DFT results

* zinc-blende InP, (110) face, 8.4-Å-thick slab: r2SCAN (remark: doubtful: it includes the strain energy of another functional's geometry) E_surf 0.71 J/m² [experiment: surface energy = 0.86 J/m² (single crystal, (110) face, indentation bend fracture)]
* LiAlSi [#129], Al-site Cd, x_Cd = 6.25%: r2SCAN cell parameter a 3.999 Å, c 6.714 Å, average of the 12 shortest interatomic distances from the doping site 2.876 Å, relative change in mean atomic volume 0.692 %
* ordered Na0.25Li0.75C [#25], C-site P (3-fold site), 1/16 substitution: PBE net μ_spin per cell 1 μB, largest local spin magnetic moment μ_spin 0.240 μB
* Cs4Cd3PbBr12 [#229]: r2SCAN ρ 4.713 g cm⁻³, ⟨d_NN⟩ 3.007 Å, cell parameter a 11.28 Å, average nearest-neighbor distance around Pb (CN = 6) 2.933 Å, average nearest-neighbor distance around Cd (CN = 6) 2.781 Å
* YScN2 [#129], (100) face, 8.4-Å-thick slab: r2SCAN E_vac − E_CBM 2.57 eV
* Ir5CoAl6 [Cmmm], (010) surface, 6.4 Å film: LDA electronic density of states near the Fermi level (within about 0.2 eV) 0.621 states/eV per atom, largest local spin magnetic moment μ_spin 0.004 μB
* IrPd [P4/mmm], (110) surface, 3.9 Å film: PBE electronic density of states near the Fermi level (within about 0.2 eV) 1.805 states/eV per atom
* InGa2Al3AsP5 [Cm]: PBEsol formation energy per atom -0.42 eV/atom
* B1 HfC: WC electronic density of states near the Fermi level (within about 0.4 eV) 0.145 states/eV per atom, VRH shear modulus G 192.2 GPa, E_Hill 460.8 GPa, C11 541.7 GPa, C12 111.8 GPa, C44 178.3 GPa [experiment: shear modulus = 193 GPa (300 K), Young's modulus = 420 GPa (rocksalt, 298 K), C11 = 500 GPa, C12 = 114 GPa (B1 NaCl, 298 K), C44 = 180 GPa]
* Cs3SnPb2I9 [P-3m1]: BLYP+D3 formation energy per atom -1.70 eV/atom
* ordered CsGeI0.5ClBr1.5 [#1]: LDA (remark: doubtful: the gap is so narrow that the bands may be crossed or inverted) calculated band gap 0.14 eV
* Ba2ZrSnO6 [#123], neutral O vacancy defect (next to 2 Zr), relative to the pure elements, supercell of 30 atoms: PBEsol (remark: doubtful: it includes the strain energy of another functional's geometry) defect formation energy 6.69 eV
* InAl2Sb3 [#156], (11-20) face, 6.7-Å-thick slab: PBE E_vac − E_CBM 4.65 eV
* AlNi, (110) surface slab, around 10 angstroms thick, outermost aluminum swapped out for tungsten: PBE (remark: doubtful) electronic density of states near the Fermi level (within about 0.2 eV) 0.846 states/eV per atom, largest local spin magnetic moment μ_spin 0.352 μB
* TaN, (11-20) surface slab, around 9 angstroms thick, outermost tantalum swapped out for vanadium: PBE ⟨d_NN⟩ 2.118 Å, geometric thickness (center to center of the outermost atoms) 6.977 Å, distance from a substituted site to the nearest host atom in the film 1.977 Å
* rock-salt SnSb [#225], Sn-site Mg, 1/16 substitution: r2SCAN electronic density of states near the Fermi level (within about 0.4 eV) 0.443 states/eV per atom